Formula & Space group & Case & Theory & Remark & Ionization potential [eV] & measured \\
\hline
Ta2O5 & Pmmn & (010) surface, 19.5 Å film & DFT-PBE & - & 5.57 & - \\
Sr$_{2}$MnO$_{4}$ & - & (001)-oriented slab, about 12 Å thick & DFT-r2SCAN & not the ground state & 3.84 & - \\
ordered HgS$_{0.5}$Se$_{0.5}$ & P6$_{3}$mc, No. 186 & (10$\bar{1}$0) surface, 3.8 Å film & DFT-PBE & - & 5.42 & - \\
zinc-blende Si$_{0.5}$Ge$_{0.5}$ & - & (110) surface, 3.9 Å film, hydrogen-capped & DFT-PBE & - & 4.99 & - \\
In2Ga3As5 & Cm & (010) surface, 4.1 Å film & DFT-r2SCAN & - & 5.40 & - \\
HfSSe & P3m1 & sheet, 2 layers & DFT (LDA) & doubtful & 5.99 & - \\
ordered Cd$_{0.5}$Zn$_{0.5}$S$_{0.5}$Se$_{0.5}$ & P3m1, No. 156 & (11$\bar{2}$0) surface, 6.1 Å film & DFT-PBE & - & 5.93 & - \\
BeZn$_{2}$SSe$_{2}$ & P3m1, No. 156 & (11$\bar{2}$0) surface, 7.6 Å film & DFT-r2SCAN & - & 6.15 & - \\
CdZn2Se3 & P63mc & (10-10) surface, 7.1 Å film & HSE06@PBE & - & 6.16 & - \\
WS$_{2}$ & P6$_{3}$/mmc, No. 194 & isolated sheet, 2 layers & DFT (LDA) & - & 5.50 & WS2 (R3m): ionisation energy 5.74 eV (film, 1 layer) \\
ordered Mg$_{0.5}$Zn$_{0.5}$Cl$_{2}$ & - & isolated sheet & AM05 & - & 8.00 & - \\
InAl$_{2}$P$_{3}$ & Imm2, No. 44 & (100) surface, 4.0 Å film & DFT-PBEsol & - & 5.83 & - \\
AlH$_{3}$ & R$\bar{3}$c, No. 167 & (11$\bar{2}$0) surface, 11.0 Å film & DFT-r2SCAN & - & 6.91 & - \\
ordered GaTe$_{0.5}$Se$_{0.5}$ & R3m, No. 160 & isolated sheet, 3 layers & PBE+D3(BJ) & doubtful & 4.50 & - \\
orthorhombic Sb2Se3 & Pnma & sheet, 1 layer & rev-vdW-DF2 & - & 5.39 & Sb2Se3 (orthorhombic, Pbnm setting, Pnma): ionisation energy 5.13 eV ((100) face, XPS valence band edge and secondary electron cut-off) \\
AlB$_{3}$N$_{4}$ & - & isolated sheet & LAK & - & 5.81 & - \\
ordered AlP$_{0.5}$As$_{0.25}$Sb$_{0.25}$ & Cm, No. 8 & (010) surface, 4.1 Å film & PBE+D4 & - & 5.84 & - \\
ordered Bi$_{2}$Se$_{0.5}$Te$_{2.5}$ & Pm, No. 6 & isolated sheet, 2 layers & PBE+D3(BJ) & doubtful & 5.24 & - \\
BiSbSeTe$_{2}$ & R3m, No. 160 & isolated sheet, 3 layers & PBE+D3(BJ) & doubtful & 4.91 & - \\
BN & - & isolated sheet & optB86b-vdW & - & 5.93 & - \\
ordered InTe$_{0.5}$Se$_{0.5}$ & - & isolated sheet & DFT-PBE & doubtful & 5.56 & - \\
rhombohedral CsGeBr$_{3}$ & - & (11$\bar{2}$0) surface, 4.0 Å film & PBE+D3 & - & 5.75 & - \\
rock-salt CaTe & Fm$\bar{3}$m, No. 225 & (110) surface, 6.7 Å film & DFT-PBEsol & - & 3.95 & - \\
1T-HfSe2 & P-3m1 & sheet, 4 layers & WC & - & 5.61 & - \\